Calculated properties

formula  symmetry  case  functional  result  measured
NiCrAg2O4  C2/c  -  PBE+U  a-axis lattice constant 12.81 Å; b 6.083 Å; length of lattice vector c 5.249 Å; cell angle beta (conventional cell) 106.0 °  -
Zn3SeTe2  Imm2  -  DFT-PBEsol  heat of formation -0.48 eV atom⁻¹  -
PbSnO2  Cmc21  +4.5% biaxial strain parallel to (001)  GW (G0W0@PBE)  calculated bandgap 1.76 eV  -
ordered Hf0.5Ti0.5Si  Pmc21  -1% biaxial strain parallel to (001)  DFT-PBE  distance from Ti to its farthest first-shell neighbor 2.825 Å; out-of-plane strain normal to (001) 0.893 %  -
In2YN3  P-3m1  -  PET-MAD-S 1.6 (machine-learned potential)  elastic constant C44 81.50 GPa; Poisson's ratio νH in the Hill approximation 0.260; speed of sound (longitudinal, polycrystalline) 6.239 km s⁻¹; transverse elastic wave velocity in the polycrystal 3.555 km s⁻¹; Debye temperature ΘD from the average sound velocity 498.1 K  -
Ta5Ge3  I4/mcm  -  DFT-PBEsol  heat of formation -0.41 eV atom⁻¹  -
Sn2BiAuO6  Pmm2  -  GLLB-SC  calculated bandgap 1.89 eV  -
SnAuNi2  Cmcm  -2.4% biaxial strain parallel to (001)  PET-MAD-S 1.6 (machine-learned potential)  volume per atom 14.1 A^3/atom  -
GaIn2P3  P3m1  -  GFN1-xTB (tight binding)  volume per atom 24.9 A^3/atom  -
ordered Hf0.5Zr0.5B  P4/mmm  -  LDA (VWN)  near-Fermi-level density of states (DOS, window half-width ≈ 0.2 eV) 0.577 states/eV per atom; average vF 6.385 10⁵ m/s  -
Li2TaNbO6  R-3  -  DFT-PBEsol  electron effective mass m* 0.61 m_e  -
Nb4TiN5  Immm  -  PET-MAD-S 1.6 (machine-learned potential)  heat of formation -1.33 eV atom⁻¹  -
KSbS2  R-3m  -  DFT (LDA)  volume per atom 24.8 A^3/atom  -
α-Sn  -  -  PET-OMAD-S (machine-learned potential)  volume per atom 34.8 A^3/atom  volume 34.19 Å³/atom (diffraction)
ZrSi7C8  Pm  -  DFT-PBEsol  harmonic mean of the directional hole effective masses 1.072 m_e; modulus of rigidity (Hill average) 118.1 GPa; isotropic Young's modulus in the Voigt–Reuss–Hill (VRH) scheme 297.1 GPa; Poisson's ratio νH in the Hill approximation 0.258; speed of sound (longitudinal, polycrystalline) 10.00 km s⁻¹  -
B1 AgCl  -  -  DFT-PBE  volume per atom 22.4 A^3/atom  volume 21.33 Å³/atom (diffraction)